DFT results

Sc5Zr3N8 in R-3m, rhombohedral was studied in r²SCAN, where its volume equals 11.6 Å³/atom. Within r2SCAN+rVV10, In2SbAs in P-4m2, tetragonal is found to have a volume of 31.3 Å³/atom. In3VO6 in Ibca, orthorhombic was studied in r2SCAN+U, where its volume equals 12.4 Å³/atom. In the lab, Nb2Se (C2/m) shows a volume of 18.51 Å³/atom (diffraction). Nb2Se in C2/m, monoclinic was studied in r²SCAN, where its volume equals 18.8 Å³/atom.